[PBE+D3(BJ)] TiPt3SSe7 in P3m1: formation energy = -0.58 eV/atom
[DFT-PBE] TaNbC2 in Ama2: formation energy = -0.23 eV/atom
[SCAN] Mn2AuNiSb2 in P-62m: net magnetic moment = 1.48 μB/atom
[DFT (LDA)] PbSe in Cmcm, +2.4% uniaxial strain along [100]: volume = 26.8 Å³/atom; vs measured: unstrained PbSe (Fm-3m): volume 28.67 Å³/atom (298 K, diffraction)
[DFT-PBEsol] wurtzite AlAs in P63mc, +2.4% biaxial strain in the (10-10) plane: volume = 23.7 Å³/atom; vs measured: unstrained AlAs (F-43m): volume 22.67 Å³/atom (diffraction)
[SCAN] Ba2FeNbO6 in Fm-3m (remark: doubtful: it includes the strain energy of another functional's geometry): formation energy = -2.93 eV/atom
[DFT-PBEsol] Ge3Si3N8 in C2, -1.6% biaxial strain in the (001) plane (remark: doubtful): hole mass (harmonic mean over directions) = 1.267 m_e
[SevenNet-l3i5 (machine-learned potential)] CoSn in Pm-3m: longitudinal speed of sound in a polycrystal = 4.483 km/s, transverse speed of sound in a polycrystal = 1.646 km/s, elastic Debye temperature = 222.1 K
[PET-MAD-S 1.6 (machine-learned potential)] zinc-blende SiGe in F-43m, +1.6% biaxial strain in the (110) plane, other dimensions held: lowest optical phonon at the zone centre (negative if imaginary) = 394.6 cm⁻¹
[DFT-PBEsol] Sn3Si7C2 in P3m1, at 6 GPa: lattice constant a = 3.810 Å, lattice constant c = 18.61 Å, density = 4.094 g/cm³, mean distance to the nearest neighbour = 2.211 Å, shortest distance from Sn to its first shell of neighbours = 2.097 Å, longest distance from Sn to its first shell of neighbours = 2.526 Å
[DFT (r2SCAN)] VIrSi2 in Pmc21: density of states within about 0.2 eV of the Fermi level = 0.411 states/eV per atom
[DFT-PBEsol] ZnSnSe2 in Pm: formation energy = -0.42 eV/atom
[RPBE] Zn2STe in R3m: volume = 26.4 Å³/atom
[DFT-PBEsol] EuAu5 in P6/mmm: net magnetic moment = 1.16 μB/atom; vs measured: net moment 1.17 μB/atom (at 2 K, by magnetisation measurements, on a single crystal)
[PET-OMat-S (machine-learned potential)] Hf2Ta3N5 in R-3m: volume = 11.1 Å³/atom
[DFT-PBE] BaZrO2Cl2 in P4mm: hole mass (harmonic mean over directions) = 1.508 m_e
[DFT-PBEsol] Ca2MoFeSi2 in P-4m2: lattice constant a = 3.927 Å, lattice constant c = 7.594 Å, density = 4.085 g/cm³, mean distance to the nearest neighbour = 2.643 Å, shortest distance from Ca to its first shell of neighbours = 2.967 Å, longest distance from Ca to its first shell of neighbours = 3.228 Å
[DFT (LDA)] hexagonal diamond Si: lowest optical phonon at the zone centre (negative if imaginary) = 94.88 cm⁻¹
[DFT (LDA)] Pd3Ni5Si8 in Cm, +3% uniaxial strain along [001]: density of states within about 0.4 eV of the Fermi level = 0.302 states/eV per atom, energy relative to the unstrained cell = 4.174 meV/atom, uniaxial stress, positive in tension = 2.758 GPa
[DFT-PBEsol] CaSrSn2Se6 in P4/mmm: calculated band gap = 0.00 eV
[DFT-PBE] Y2AlInN4 in Cm: mean electron effective mass = 0.19 m_e
[DFT-PBE] CdHg4Te5 in I-4m2: volume = 36.8 Å³/atom
[DFT-PBE] TiSiTaC3 in Imm2: volume = 12.7 Å³/atom
[DFT-PBE] Pd2AgBi in Fm-3m: lowest optical phonon at the zone centre (negative if imaginary) = 100.4 cm⁻¹